First-principles data

We ran revPBE on defect chalcopyrite HgIn2Te4 and found that its calculated least direct gap is 0.59 eV. In the lab, HgIn2Te4 (I-4) shows a band gap of 0.86 eV (defect chalcopyrite, 298 K, structure assignment uncertain).
We ran r2SCAN0 on Rb5Li6B11O22 (C2) and found that its calculated band gap is 7.2 eV.
When Rh (rhodium) is calculated with PBE, the lattice constant a is 3.830 Å. Experimentally, it has a = 3.8 Å (fcc).
When B2 MgAg (Pm-3m) is calculated with PBEsol, the volume is 18 Å³/atom. In experiments on it, the volume is 18.00 Å³/atom (diffraction).
We ran HSE06+D3, Reuss's bound, as under hydrostatic pressure on 2H-tin disulfide (P-3m1) and found that its bulk modulus is 34 GPa. When it is measured, the bulk modulus is 27.9 GPa.
When rutile MnF2 (P42/mnm) is calculated with vdW-DF-cx, the longitudinal speed of sound is 5.63 km/s, the transverse speed of sound is 2.62 km/s and the Debye temperature is 362 K. When MnF2 (P42/mnm) is measured, the longitudinal speed of sound is 5.738 km/s (rutile, 298 K, isotropic Hill average from single-crystal elastic constants, resonance), the transverse speed of sound is 2.764 km/s (rutile, 293 K, Hill average of single-crystal constants, pulse ultrasonic) and the Debye temperature is 397.5 K (rutile, 298 K, from elastic constants, from Hill average sound velocities at room temperature, ultrasonic pulse).
When L21 Cu2MnAl is calculated with r2SCANh, the magnetic moment is 0.9 μB/atom. As measured, it has a saturation moment per atom of 1.03 μB (L2_1).
We ran r2SCAN+D3 on Eu2W3O12 (C2/c) and found that its formation energy is -2.7 eV/atom.